Simulation summary

When an In_i (q = 0) center in InC [Fm-3m, #225] (32-site supercell) is calculated with DFT-PBEsol, the density of states within about 0.4 eV of the Fermi level is 0.470 states/eV per atom.
When ZrScAgHg5 [Amm2, #38] is calculated with MACE-MPA-0 (machine-learned potential), the bulk modulus is 70 GPa.
When K3TlCl4 [Pm-3m, #221] is calculated with DFT-PBE, the hole mass (harmonic mean over directions) is 0.462 m_e, the shear modulus (Hill average) is 8.66 GPa, the Young's modulus (Hill average) is 22.23 GPa, the highest zone-centre vibration of the computed cell is 129.0 cm⁻¹, the energy of mixing from KCl and TlCl in the Fm-3m structure is -3.32 meV/atom and the Poisson's ratio (Hill average) is 0.284.
When a (010)-oriented ordered Ga0.4Al0.6 surface [Immm, #71] (t_film = 4.1 Å) is calculated with DFT-PBEsol, the work function is 4.36 eV.
When the (111) surface of pyrite-type MgTe2 [Pa-3] (8.2 Å film) is calculated with PBE+D3(BJ), the work function is 4.86 eV.
When La2ScAlO6 [R-3, #148] is calculated with MACE-MPA-0+D3(BJ) (machine-learned potential), the shear modulus (Hill average) is 79.40 GPa, the Young's modulus (Hill average) is 207.9 GPa and the highest zone-centre vibration of the computed cell is 701.8 cm⁻¹.
We ran DFT-PBE on a (11-20)-oriented MnCoPb surface [P6_3/mmc, #194] (t_film = 6.7 Å) and found that its density of states within about 0.2 eV of the Fermi level is 1.143 states/eV per atom, its spin polarisation near the Fermi level is -49.66 % and its largest spin moment on one atom is 3.635 μB.
We ran DFT-PBEsol on the (10-10) surface of melonite (nickel ditelluride) (t_film = 16.6 Å) and found that its work function is 4.82 eV. When NiTe2 (P-3m1) is measured, the work function is 4.5 eV (single crystal, (0001) face, 300 K, low-energy cutoff in two-photon photoemission).
We ran DFT-PBEsol on Ca6Ge2SO [C2/m, #12] (remark: doubtful: the cell and its end members may not have kept one structure) and found that its energy of mixing from Ca3GeO and Ca3GeS in the Imma structure is 31.12 meV/atom.
We ran PBE+D3(BJ) on a (110)-oriented 3C-aluminum nitride surface (t_film = 6.2 Å) and found that its ionization energy is 5.68 eV. As measured, AlN (P63mc) has an ionisation energy of 9.5 eV (air-exposed epitaxial film, unchanged after sputter and anneal, synchrotron ARUPS).
We ran DFT-PBEsol on NaAg2 [Fd-3m, #227] and found that its lattice constant a is 7.848 Å. Measurements on it find a = 7.923 Å (diffraction).
When a (100)-oriented HfTiGe2Si2 surface [C2, #5] (t_film = 4.4 Å) is calculated with DFT-PBEsol, the work function is 4.19 eV.
We ran DFT-r2SCAN on a (11-20)-oriented Si9C surface [R3m, #160] (t_film = 5.5 Å) and found that its work function is 5.13 eV.
When a (10-10)-oriented ordered HgS0.5Se0.5 surface [P6_3mc, #186] (t_film = 11.3 Å) is calculated with DFT-HSE06, the electron affinity is 5.01 eV.
When the (100) surface of stishovite (silicon dioxide) (t_film = 19.0 Å) is calculated with DFT-PBE, the mean distance to the nearest neighbour is 1.761 Å, the distance between the film's outermost nuclei is 18.75 Å and the shortest distance between two atoms is 1.699 Å.
We ran DFT-HSE06 on a 2D form of Cr2AsPS8 and found that its electron affinity is 4.96 eV.
We ran SCAN on a Sb_Ge center (3-fold site) in Ge2SiC3 [Cm, #8] (1 out of 12) (remark: doubtful: it includes the strain energy of another functional's geometry) and found that its substitution energy is 2.38 eV.
When an Ag_Cu center in CdCuF4 [I4/mcm, #140] (1 out of 4) is calculated with DFT-PBE, the substitution energy is 1.37 eV.
We ran PBE+D3 on a P_Al (q = 0) center in AlInPSb [Pmm2, #25] (32-site supercell) and found that its calculated widest gap near the Fermi level is 0.340 eV and its calculated gap between filled and empty levels is 0.340 eV.
We ran DFT (LDA) on a (010)-oriented Ni3Te2 surface [P2_1/m, #11] (t_film = 5.7 Å) and found that its calculated band gap is 0.00 eV.
When a neutral Te vacancy in a sheet of WSeTe (36-atom cell) is calculated with DFT-PBEsol, the calculated widest gap near the Fermi level is 1.061 eV and the calculated gap between filled and empty levels is 1.061 eV.
We ran DFT-PBE on a (100)-oriented InGa2Al3Sb6 surface [C2, #5] (t_film = 13.3 Å) and found that its ionization energy is 4.69 eV.
When a 2D form of ordered AlTe0.5Se0.5 [R3m, #160] (1-layer-thick film) is calculated with DFT-HSE06, the calculated band gap is 2.23 eV.
When Cl substituting for S in Ni3Tl2S2 [R-3m] (25% Cl) is calculated with DFT-PBE (remark: doubtful: the average over energy may be far from the value at the Fermi level itself, and can even change the other way), the density of states within about 0.4 eV of the Fermi level is 0.583 states/eV per atom.
When ScIn2Al3N6 [Cm] is calculated with DFT-PBE, the elastic Debye temperature is 546.2 K.
We ran DFT-PBE on a (110)-oriented slab of SrAg2 (thickness ≈ 8 Å) and found that its work function is 3.24 eV.
When a v_Si (q = 0) center (3-fold site) in LaMnSi2 [Cmcm, #63] (32-site supercell) is calculated with DFT-PBEsol, the mean outward shift of the defect site's first shell of neighbours is 0.029 Å and the largest shift of a host atom is 0.132 Å.
When a neutral Te vacancy (next to 3 Mg and 1 Zn) in MgZnTe2 [P3m1] (36-atom cell, from the pure elements) is calculated with PET-MAD-S 1.6 (machine-learned potential), the formation energy is 3.70 eV.
We ran DFT-PBEsol on a (110)-oriented face-centered cubic ruthenium metal surface (t_film = 5.3 Å) and found that its mean distance to the nearest neighbour is 2.552 Å, its distance between the film's outermost nuclei is 3.665 Å and its shortest distance between two atoms is 2.552 Å.
When a (110)-oriented C11b CuZr2 surface (t_film = 4.5 Å) is calculated with MS2 (remark: doubtful: it includes the strain energy of another functional's geometry), the surface energy is 1.90 J/m2.
We ran DFT-PBEsol on K4AgAuP2 [C2/m, #12] (remark: doubtful) and found that its hole mass (harmonic mean over directions) is 1.617 m_e.
When NbVAs4 [Cm, #8] is calculated with DFT-PBE, the bulk modulus is 123 GPa.